PBEsol run on LaPt4Al3 (R-3m), +1.5% biaxial strain in the (11-20) plane finished: computed bandgap energy = 0.0 eV
HSE06 run on Ta3In (P4/mmm) finished: lowest q = 0 optical phonon frequency ν_opt (minus sign if imaginary) = 113.4 1/cm
r2SCAN run on cubic Co (Pm-3n) finished: total magnetic moment per atom = 1.9 μB/atom [measured: Co (fcc): saturation moment per atom 1.75 μB (total moment, extrapolated to 0 K from data above 722 K, magnetisation)]
r2SCAN run on orthorhombic Co3GaMn2 (Cmmm) finished: density of electronic states g(E) within roughly 0.2 eV on either side of the Fermi level = 0.603 states/eV per atom, spin polarisation near the Fermi level = 22.01 %, highest spin moment of any atom = 3.093 μ_B
PBEsol run on cubic double perovskite IrNiO6Sr2 finished: enthalpy of formation = -1.7 eV per atom
PET-OMat-S (machine-learned potential) run on cubic Ge3Ni4Ti (Im-3m) finished: enthalpy of formation = -0.2 eV per atom
PBEsol run on triclinic AlGaHgSeTe3 (P1) finished: harmonic average of the effective mass of holes over crystal directions = 0.237 mₑ, isotropic shear modulus μ (Hill approximation) = 17.71 GPa, Young's modulus (Voigt–Reuss–Hill average) = 44.70 GPa, VRH Poisson's ratio = 0.262, polycrystalline longitudinal sound velocity = 3.026 km s⁻¹
HSE06 run on trigonal Ba2H2Se (P-3m1), at 4 GPa finished: computed minimum vertical band gap = 3.068 eV
r2SCAN run on tetragonal MoPtZn (P4mm) finished: density of electronic states g(E) within roughly 0.2 eV on either side of the Fermi level = 0.562 states/eV per atom, polarization-averaged intraband plasma energy = 5.344 eV, bare in-plane plasma frequency ω_p,ab = 5.759 eV, c-axis Drude plasma frequency = 4.396 eV, direction-averaged ρλ = 10.92 10⁻¹⁶ Ω m², ab-plane ρ × λ = 9.346 10⁻¹⁶ Ω m²
BLYP run on CaCo2GeP (I4mm), on the lattice of SrCo2GeP finished: density of electronic states g(E) within roughly 0.2 eV on either side of the Fermi level = 0.501 states/eV per atom
PBEsol run on orthorhombic ordered Cd0.2Mg0.8Se0.8Te0.2 (Imm2) finished: electron band mass = 0.16 mₑ
r2SCAN run on rhombohedral BeSe2Zn (R3m), +2% uniaxial strain along [0001] finished: ΔE vs. the undeformed cell = 3.142 meV atom⁻¹, uniaxial stress (tension positive) = 2.604 GPa
PET-OMat-S (machine-learned potential) run on In5As2Sb3 (Imm2), -1.5% biaxial strain in the (001) plane finished: ΔE vs. the undeformed cell = 2.546 meV atom⁻¹, ⟨σ_∥⟩ (tension positive) = -0.839 GPa
PET-MAD-S 1.6 (machine-learned potential) run on Na3HgF6 (R3), at 8 GPa (remark: without LO-TO splitting) finished: highest optical phonon frequency at Γ = 478 1/cm
PET-OMAD-S (machine-learned potential) run on tetragonal AsCu4 (I4/m), +2.4% uniaxial strain along [110] finished: lowest q = 0 optical phonon frequency ν_opt (minus sign if imaginary) = 107.2 1/cm
PBEsol run on Al2CS (I-42d) finished: lowest q = 0 optical phonon frequency ν_opt (minus sign if imaginary) = 183.6 1/cm, ε_∞ (isotropic average) = 6.695, static refractive index n(0) averaged over directions = 2.587, optical anisotropy Δn (n_e − n_o) = -0.069
rVV10 run on TaSe2 (R-3m) finished: average volume per atom = 23 Å³ per atom [measured: TaSe2 (P63/mmc): volume 21.58 Å³/atom (diffraction)]
SCAN run on Nb3IrPt2 (P4/mmm) finished: density of electronic states g(E) within roughly 0.2 eV on either side of the Fermi level = 0.606 states/eV per atom
r2SCAN run on hexagonal AsMo (P-6m2) finished: elastic stiffness c13 = 144.9 GPa, elastic stiffness c33 = 421.7 GPa, elastic stiffness c44 = 153.6 GPa, VRH Poisson's ratio = 0.250, polycrystalline longitudinal sound velocity = 6.344 km s⁻¹, v_t (polycrystal) = 3.662 km s⁻¹
BLYP run on Y4ZnAl3 (P4/mmm) finished: average volume per atom = 24 Å³ per atom
r2SCAN run on SrAg5 (F-43m), at 1.5 GPa finished: lowest q = 0 optical phonon frequency ν_opt (minus sign if imaginary) = 53.17 1/cm
SevenNet-0 (machine-learned potential) run on rock-salt PbTe (Fm-3m), +2.4% uniaxial strain along [111] finished: average volume per atom = 36 Å³ per atom [measured: unstrained PbTe (Fm-3m): volume 33.90 Å³/atom (diffraction)]
MACE-MPA-0 (machine-learned potential) run on hexagonal RuY (P63/mmc) finished: enthalpy of formation = -0.2 eV per atom
LDA run on rhombohedral Au2GaSr (R-3m) finished: average volume per atom = 22 Å³ per atom
N12-SX run on cubic ordered Ba0.25Sr0.75O (Pm-3m), at 4 GPa finished: computed minimum vertical band gap = 3.895 eV
HSE06 run on HfRhAs (F-43m), on the lattice of TiRhAs finished: computed minimum vertical band gap = 1.842 eV
PET-OMat-S (machine-learned potential) run on Cd3Sn3S4Se2 (P3m1) finished: average volume per atom = 24 Å³ per atom
r2SCAN run on rhombohedral B2BaHfO6 (R-3), +2% uniaxial strain along [11-20], other dimensions held (remark: without LO-TO splitting) finished: highest optical phonon frequency at Γ = 1250 1/cm
EAM (force field) run on MoSi2-type Au2Al (I4/mmm), +0.5% biaxial strain in the (001) plane finished: lowest q = 0 optical phonon frequency ν_opt (minus sign if imaginary) = 94.55 1/cm
PET-OMat-S (machine-learned potential) run on tetragonal AlCr6Si (P4/mmm) finished: lowest q = 0 optical phonon frequency ν_opt (minus sign if imaginary) = 166.4 1/cm
r2SCAN run on NbFeSb (F-43m), -1% biaxial strain in the (001) plane finished: ρ_calc = 8.771 g/cc, average nearest-neighbor distance ⟨d_NN⟩ = 2.553 Å, minimum first-shell distance around Nb = 2.553 Å, d_max from Nb to its first coordination shell = 2.553 Å, out-of-plane strain normal to (001) = 0.594 %
PBEsol run on rhombohedral Cu3K3P2 (R-3m), at 2 GPa finished: computed bandgap energy = 1.1 eV